Calculated properties

Formula	Space group	Case	Functional	Average volume per atom [Å3/atom]	experiment
BaCu2Te2	Pnma	-	HSEsol	25.1	-
intermetallic Fe31Ga	Fm-3m	-	r²SCAN	11.8	-
cadmium zinc selenide (CdZnSe2)	P-4m2	-	HSE	25.9	-
Ag8Bi7Cl40InK8	P-1	-	HSEsol	30.7	-
gallium osmium selenide (Ga15OsSe40)	P1	-	r2SCAN+rVV10	25.5	-
sodium tin arsenide (NaSn3As3)	Pmc21	-	r2SCAN+rVV10	28.3	-
magnesium scandium aluminum oxide (MgScAlO4)	P2/m	-	HSE	10.7	-
Cu2VO3(PO4)	Cm	-	r2SCAN+U+rVV10	11.2	-
cadmium telluride (CdTe)	-	-	r2SCAN+rVV10	34.8	volume = 34.01 Å³/atom (diffraction)
cadmium zinc sulfide (Cd4ZnS5)	Cmc21	-	r²SCAN	24.1	-
B2GeMo5	I4/mcm	-	LDA	12.4	-
Gd(OH)2Cl	P21/m	-	r²SCAN	12.1	volume = 12.16 Å³/atom (293 K, diffraction)
intermetallic CaZn11	I41/amd	-	r²SCAN	15.5	-
β-Ga2O3	C2/m	ISPIN = 1	r2SCAN+U	10.5	Ga2O3 (C2/m): volume = 10.44 Å³/atom (273 K, diffraction)
Ag2ZnSiS4	I-4	-	r²SCAN	20.8	-
cubic O7P2Zr	Pa-3	-	r²SCAN	15.2	volume = 14.02 Å³/atom (diffraction)